Simulation summary

With r²SCAN, we obtain for tetragonal CSi$_3$ in P$\bar{4}$m2, tetragonal an average volume per atom of 14.7 Å³ per atom. With GGA-PBE, we obtain for KYS2 in R-3m an average volume per atom of 26.0 Å³ per atom. Experimentally, it has a volume of 25.54 Å³/atom (293 K, diffraction). With rigid-ion Morse (force field), we obtain for Li4Zn2SiGeO8 in Pm an average volume per atom of 10.6 Å³ per atom. With GGA-PBE, we obtain for tetragonal CsLiTeO$_4$ in I$\bar{4}$, tetragonal an average volume per atom of 21.4 Å³ per atom. Calculations on brucite MgH$_2$O$_2$ in P$\bar{3}$m1, trigonal with r²SCAN+D3(BJ) yield an average volume per atom of 7.7 Å³ per atom. As measured, it has a volume of 8.15 Å³/atom (diffraction). Calculations on tetragonal PbSn$_4$Se$_5$ in I4/mmm, tetragonal with LDA yield an average volume per atom of 25.9 Å³ per atom. With PET-OMat-S (machine-learned potential), we obtain for Ti2PtPdSi2 in Pmn21 an average volume per atom of 14.9 Å³ per atom. With GGA-PBEsol, we obtain for monoclinic ZrGeSi$_4$N$_8$ in Pm, monoclinic an average volume per atom of 11.8 Å³ per atom. Calculations on Hg4Se3S in P-43m with GGA-PBEsol yield an average volume per atom of 28.0 Å³ per atom. With GGA-PBEsol, we obtain for rock-salt InN an average volume per atom of 12.6 Å³ per atom. In experiments on InN (P63mc), the volume is 15.39 Å³/atom (diffraction). Calculations on rhombohedral ordered Ga$_{0.2}$Al$_{0.8}$P in R3m, rhombohedral with PET-OMAD-S (machine-learned potential) yield an average volume per atom of 20.4 Å³ per atom. With PET-OMAD-S (machine-learned potential), we obtain for monoclinic Ga$_3$AlAsN$_3$ in Pm, monoclinic an average volume per atom of 13.5 Å³ per atom. Calculations on cubic ordered Si$_{0.5}$Sn$_{0.375}$Ge$_{0.125}$ in Pm$\bar{3}$m, cubic with GGA-PBEsol yield an average volume per atom of 20.7 Å³ per atom. Calculations on monoclinic Pb$_2$SnS$_2$Se in Cm, monoclinic with GGA-PBE yield an average volume per atom of 27.5 Å³ per atom. Calculations on orthorhombic SrBiO$_2$Cl in Cmcm, orthorhombic with r²SCAN yield an average volume per atom of 20.0 Å³ per atom. Calculations on Zn2TeSe in P-4m2 with MACE-MPA-0 (machine-learned potential) yield an average volume per atom of 26.7 Å³ per atom. Calculations on Mg3CdO4 in Pm-3m with GGA-PBE yield an average volume per atom of 11.1 Å³ per atom. Calculations on CaZrCo4Si4 in C2/m with MACE-MPA-0 (machine-learned potential) yield an average volume per atom of 14.2 Å³ per atom. Calculations on AlGa3P4 in P-43m with GGA-PBE yield an average volume per atom of 20.9 Å³ per atom. Calculations on demicheleite-(Cl) (BiSCl) in Pnma with PBE+D3(BJ) yield an average volume per atom of 25.3 Å³ per atom. In experiments on BiSCl (Pnma), the volume is 25.79 Å³/atom (diffraction). Calculations on monoclinic Zn$_2$InGa$_3$O$_8$ in Cm, monoclinic with GGA-PBE yield an average volume per atom of 11.6 Å³ per atom. Calculations on HfMoAs4 in Cm with PET-MAD-S 1.6 (machine-learned potential) yield an average volume per atom of 18.6 Å³ per atom. With SevenNet-l3i5 (machine-learned potential), we obtain for tetragonal Th$_4$As$_3$PTe$_4$ in I$\bar{4}$2m, tetragonal an average volume per atom of 27.3 Å³ per atom. With PET-OMat-S (machine-learned potential), we obtain for PbSb2O6-type SrSb$_2$O$_6$ in P$\bar{3}$1m, trigonal an average volume per atom of 15.1 Å³ per atom. Experimentally, SrSb2O6 (P-31m) has a volume of 14.35 Å³/atom (294 K, diffraction).